Computed values

Calculations on Al5Sc4Mg (space group P4/mmm) ((001) in-plane biaxial strain of -1.5%) with DFT-HSE06 yield a calculated band gap of 0.00 eV.
Calculations on MnRb2Br4 (space group I4/mmm) with PBEsol+SOC (remark: not the ground state) yield a calculated band gap of 1.04 eV.
With DFT-r2SCAN, we obtain for Pb3TeSeI2 (space group Cm) a calculated band gap of 1.59 eV.
With QSGW, we obtain for tantalum pentoxide (space group P-1) a calculated band gap of 5.98 eV. As measured, Ta2O5 (phase not stated) has a band gap of 3.9 eV.
Calculations on CsPbSiO3F (space group P-6m2) (on the lattice of CsPbCO3F) with GW (G₀W₀@HSE06) yield a calculated band gap of 5.49 eV.
With HSE06@PBE, we obtain for MoTa2O8 (space group Cmm2) a calculated band gap of 2.95 eV.
With DD-RSH-CAM, we obtain for CuMgRbTe2 (space group I-4m2) (+3% axial strain in the [110] direction) a calculated band gap of 3.08 eV.
Calculations on AgBr3 (space group R-3m) with DFT-r2SCAN yield a calculated band gap of 0.45 eV.
Calculations on SnSiO4 (space group Cc) with SCAN yield a calculated band gap of 3.62 eV.
Calculations on C4H6O2 (space group P21/c) with evGW0@r2SCAN yield a calculated band gap of 9.26 eV.
Calculations on Pb7SSe5Te (space group R3m) with DFT-r2SCAN yield a calculated band gap of 0.68 eV.
Calculations on RuSr2BaSb2O6 (space group P3m1) ((0001) plane strained biaxially by +3%, remaining dimensions unchanged) with LAK yield a calculated band gap of 0.00 eV.
Calculations on PtCu3Al4 (space group Im-3m) with HISS yield a calculated band gap of 0.00 eV.
Calculations on ZrCaN2 (space group R-3m) with DFT-HSE06 yield a calculated band gap of 1.40 eV.
With HSE06+D3(BJ), we obtain for C4HN5 (space group P21/c) (+2.4% biaxial strain in the (010) plane) a calculated band gap of 5.28 eV.
Calculations on C8H8N18O8 (space group P-1) ((001) in-plane biaxial strain of -1%) with DFT (LDA) yield a calculated band gap of 1.65 eV.
With HISS, we obtain for AlMnB (space group C2/m) a calculated band gap of 0.96 eV.
With r2SCANh, we obtain for C14H14Cl2N2OZn (space group P-1) (at 2 GPa) a calculated band gap of 2.46 eV.
Calculations on Co3Pt2PdNi2 (space group Pmmm) (+2.4% uniaxial strain along [001], other dimensions held) with DFT-PBEsol yield a calculated band gap of 0.00 eV.
With vdW-DF-cx, we obtain for NaLiMgZrSe4 (space group P2/m) a calculated band gap of 0.58 eV.
With DFT (LDA), we obtain for NaYBaTe3 (space group Cmcm) a calculated band gap of 0.85 eV.
With TM, we obtain for zinc telluride (space group R3m) a calculated band gap of 1.64 eV. Measurements on ZnTe (F-43m) find a band gap of 2.39 eV (2 K).
With DFT (LDA), we obtain for Ge3SnSeTe3 (space group R3m) a calculated band gap of 0.44 eV.
With HSE06+D3, we obtain for 2H-tungsten disulfide (applied [1-100]–[0001] shear of +2.4%) a calculated band gap of 1.68 eV. In the lab, unstrained WS2 (layer-type, P63/mmc) shows a band gap of 1.35 eV.